Task: estimate the HSE06@PBE result for a sheet of Ga4SeS3 (+0.8% uniaxial strain in its plane, at right angles to a shortest lattice vector).
Answer: calculated band gap 3.04 eV

Q: What does PBE give for a sheet of WMoO6 (+1% biaxial strain in its plane) (remark: doubtful: the gap is so narrow that the bands may be crossed or inverted)?
A: The calculated band gap is 0.03 eV.

Q: What does HSE06 give for cinnabar-type HgSe (P3$_{2}$21)?
A: The calculated band gap is 1.15 eV.
As measured, HgSe (F-43m) has a band gap of 0.0 eV (zero-gap material).

Q: What does GW (G0W0 from PBE) give for wurtzite MgTe (P6$_{3}$mc) ((0001) biaxial strain, ε = +0.75%)?
A: The calculated band gap is 3.44 eV.
Measurements on unstrained MgTe (β, wurtzite, P63mc) find a band gap of 3.49 eV (direct).

Q: What does HSE06@PBE give for Sr2AlSbO6 (Fm-3m) (at 5 GPa)?
A: The calculated band gap is 3.96 eV.

Q: What does r2SCAN give for HfTiZr$_{2}$O$_{8}$ (P$\bar{4}$2m) (-3% uniaxial strain parallel to [001])?
A: The calculated band gap is 3.84 eV.

Q: What does HSE06 give for LaYS3 (P3m1) (+3.6% uniaxial strain along [0001])?
A: The calculated band gap is 2.89 eV.
When unstrained LaYS3 (P21/m) is measured, the band gap is 2.0 eV (at an unstated temperature).

Q: What does HSE06@PBE give for ZrSiC$_{2}$ (R3m) (+2.25% strain along [0001], no Poisson relaxation)?
A: The calculated band gap is 1.76 eV.

Task: estimate the RPBE+U result for Zn$_{2}$HfTiO$_{6}$ (C2/m).
Answer: calculated band gap 2.75 eV

Q: What does PBEsol give for Na$_{4}$Au$_{2}$CSe (Amm2)?
A: The calculated band gap is 0.00 eV.

Task: estimate the GLLB-SC result for Ga$_{2}$AlN$_{3}$ (P3m1).
Answer: calculated band gap 3.82 eV
When Ga2AlN3 (alloy, P63mc) is measured, the band gap is 4.09 eV (film, photoluminescence peak).

Task: estimate the PBE result for orthorhombic PbSO4 (Pmn2_1) (lattice fixed to that of CdSO4).
Answer: calculated band gap 3.88 eV